Computed values

Task: estimate the HSE06 result for orthorhombic BaMgN12 (F222, orthorhombic).
Answer: volume 14.3 Å³ per atom

Q: What does PET-OMat-S (machine-learned potential) give for tetragonal LaGe2TaO8 (I-4m2, tetragonal) (remark: without LO-TO splitting)?
A: The highest zone-center phonon frequency is 839 cm⁻¹.

Experiment gives unstrained ZnSnSb2 (I-42d) a band gap of 0.4 eV.
Task: estimate the HSE06 result for chalcopyrite ZnSnSb2 (+1.2% biaxial strain in the (001) plane).
Answer: calculated smallest direct gap 0.335 eV, energy relative to the unstrained cell 1.919 meV/atom and mean in-plane stress, positive in tension 0.872 GPa

Task: estimate the r²SCAN result for rhombohedral SrNiCl6 (R-3m, rhombohedral) (remark: doubtful).
Answer: lattice constant a 9.574 Å

Task: estimate the HSE06+D3(BJ) result for rhombohedral Lu2CCl2 (R-3m, rhombohedral) (at 1.5 GPa).
Answer: volume 19.1 Å³ per atom

Task: estimate the HSE06 result for triclinic AgBi3S6 (P-1, triclinic).
Answer: calculated band gap 0.00 eV

Q: What does SOGGA give for tetragonal Ni2B (I4/mcm, tetragonal) (at 8 GPa)?
A: The density of states within about 0.2 eV of the Fermi level is 0.592 states/eV per atom.

Task: estimate the rVV10 result for hexagonal ErHBr2 (P6_3/mmc, hexagonal).
Answer: spin polarisation near the Fermi level -91.86 % and largest spin moment on one atom 2.779 μB